{"formula": "Lu2PtAl", "sg": "Amm2", "xc": "DFT-PBEsol", "mass per unit volume [g/cm3]": 11.04, "average nearest-neighbor distance ⟨dNN⟩ [Å]": 2.695, "lattice constant a [Å]": 3.834, "length of lattice vector b [Å]": 4.164, "cell length c [Å]": 10.78, "mean distance between the lutetium site and the 7 closest atoms [Å]": 3.015}
{"formula": "CaNi2PdZn2", "sg": "P-3m1", "xc": "DFT-r2SCAN", "mass per unit volume [g/cm3]": 6.846, "average nearest-neighbor distance ⟨dNN⟩ [Å]": 2.560, "lattice constant a [Å]": 4.144, "cell length c [Å]": 6.437, "mean distance between the palladium site and the 12 closest atoms [Å]": 2.683}
{"formula": "SrLiAs", "sg": "#194", "xc": "DFT-r2SCAN", "mass per unit volume [g/cm3]": 3.949, "average nearest-neighbor distance ⟨dNN⟩ [Å]": 2.826, "lattice constant a [Å]": 4.485, "cell length c [Å]": 8.181, "mean distance between the lithium site and the 3 closest atoms [Å]": 2.590}
{"formula": "CdPbS₂", "sg": "#123", "xc": "DFT-r2SCAN", "mass per unit volume [g/cm3]": 6.767, "average nearest-neighbor distance ⟨dNN⟩ [Å]": 2.864, "mean separation ⟨d⟩ between lead and its 6 closest neighbors [Å]": 2.866, "mean separation ⟨d⟩ between cadmium and its 6 closest neighbors [Å]": 2.866}
{"formula": "2H-WTe₂", "sg": "#194", "xc": "r2SCAN+rVV10", "mass per unit volume [g/cm3]": 9.458, "average nearest-neighbor distance ⟨dNN⟩ [Å]": 2.723, "lattice constant a [Å]": 3.539, "cell length c [Å]": 14.21, "mean distance between the tellurium site and the 3 closest atoms [Å]": 2.723, "experimental value": "WTe2 (orthorhombic, Pmn21): density 9.44 g/cm³"}
{"formula": "Ca₄Mg₂Te₅S", "sg": "#12", "xc": "DFT-r2SCAN", "mass per unit volume [g/cm3]": 4.188, "average nearest-neighbor distance ⟨dNN⟩ [Å]": 2.932, "lattice constant a [Å]": 7.594, "length of lattice vector b [Å]": 12.96, "cell length c [Å]": 7.582, "∠(a, c) of the conventional cell [degrees]": 110.9}
{"formula": "TiPt2Ni", "sg": "I4/mmm", "xc": "DFT-r2SCAN", "mass per unit volume [g/cm3]": 14.76, "average nearest-neighbor distance ⟨dNN⟩ [Å]": 2.692, "lattice constant a [Å]": 3.855, "cell length c [Å]": 7.520, "mean distance between the titanium site and the 12 closest atoms [Å]": 2.703}
{"formula": "F", "sg": "#69", "xc": "HSE06+D3", "mass per unit volume [g/cm3]": 1.980, "experimental value": "F2 (solid): density 1.9 g/cm³"}
{"formula": "NbIrTiAl", "sg": "#216", "xc": "DFT-r2SCAN", "remark": "not the ground state", "mass per unit volume [g/cm3]": 9.476, "average nearest-neighbor distance ⟨dNN⟩ [Å]": 2.736, "lattice constant a [Å]": 6.319, "mean distance between the titanium site and the 8 closest atoms [Å]": 2.736}
{"formula": "GeO", "sg": "#31", "xc": "r2SCAN+rVV10", "mass per unit volume [g/cm3]": 4.822, "average nearest-neighbor distance ⟨dNN⟩ [Å]": 1.923, "lattice constant a [Å]": 2.966, "length of lattice vector b [Å]": 4.463, "cell length c [Å]": 4.611, "mean distance between the germanium site and the 3 closest atoms [Å]": 1.933}
{"formula": "LaY₂Rh₃C₆", "sg": "#5", "xc": "DFT-r2SCAN", "mass per unit volume [g/cm3]": 6.921, "average nearest-neighbor distance ⟨dNN⟩ [Å]": 1.871, "lattice constant a [Å]": 8.654, "length of lattice vector b [Å]": 6.578, "cell length c [Å]": 5.903, "∠(a, c) of the conventional cell [degrees]": 95.09}
{"formula": "Ca₂MgAsClI₂", "sg": "#6", "xc": "DFT-r2SCAN", "mass per unit volume [g/cm3]": 3.008, "average nearest-neighbor distance ⟨dNN⟩ [Å]": 2.715, "lattice constant a [Å]": 7.184, "length of lattice vector b [Å]": 4.531, "cell length c [Å]": 8.256, "∠(a, c) of the conventional cell [degrees]": 105.7}
{"formula": "AsTaO₄", "sg": "#88", "xc": "DFT-r2SCAN", "mass per unit volume [g/cm3]": 7.933, "average nearest-neighbor distance ⟨dNN⟩ [Å]": 1.946, "lattice constant a [Å]": 5.028, "cell length c [Å]": 10.59, "mean distance between the arsenic site and the 8 closest atoms [Å]": 2.262}
{"formula": "Sr₂CaInO", "sg": "#123", "xc": "DFT-r2SCAN", "mass per unit volume [g/cm3]": 4.335, "average nearest-neighbor distance ⟨dNN⟩ [Å]": 2.711, "lattice constant a [Å]": 5.316, "cell length c [Å]": 4.692, "mean distance between the oxygen site and the 6 closest atoms [Å]": 2.554}
{"formula": "Ba₂CdO₃", "sg": "#71", "xc": "DFT-r2SCAN", "mass per unit volume [g/cm3]": 6.599, "average nearest-neighbor distance ⟨dNN⟩ [Å]": 2.501, "lattice constant a [Å]": 3.655, "length of lattice vector b [Å]": 5.372, "cell length c [Å]": 11.15, "mean distance between the barium site and the 6 closest atoms [Å]": 2.705}
{"formula": "Ca₂CuO₃", "sg": "#71", "xc": "DFT-r2SCAN", "mass per unit volume [g/cm3]": 4.248, "average nearest-neighbor distance ⟨dNN⟩ [Å]": 2.052, "lattice constant a [Å]": 3.255, "length of lattice vector b [Å]": 3.794, "cell length c [Å]": 12.14, "mean distance between the calcium site and the 7 closest atoms [Å]": 2.457, "experimental value": "density 4.21 g/cm³ (single crystal, X-ray density), a = 3.259, b = 3.779, c = 12.239 Å (diffraction, on the paper's own axes)"}